Computed values

2H-LaBr2 by r²SCAN+D4 → shear modulus 10 GPa, Young's modulus 25 GPa
TiCu3 (space group P6_3/mmc, No. 194) by r2SCAN → shear modulus 34 GPa, Young's modulus 95 GPa
Li2HgGaAlS5 (space group C2) by r2SCAN → shear modulus 22 GPa, Young's modulus 57 GPa
RbSrBO3 (space group P2_13, No. 198) by r2SCAN → shear modulus 8 GPa, Young's modulus 23 GPa
NiBe (space group Pm-3m) by r2SCAN → shear modulus 69 GPa, Young's modulus 187 GPa [experimental value: Young's modulus = 186 GPa]
Ni6Ag3Cd2In13 (space group P3m1, No. 156) by r2SCAN → shear modulus 35 GPa, Young's modulus 92 GPa
Li2MgGa4Se8 (space group P-4) by r²SCAN+rVV10 → shear modulus 18.9 GPa, Young's modulus 49 GPa
CsSc7Ir4Pt4Al3Te2 (space group Pmmm, No. 47) by r2SCAN → shear modulus 40 GPa, Young's modulus 100 GPa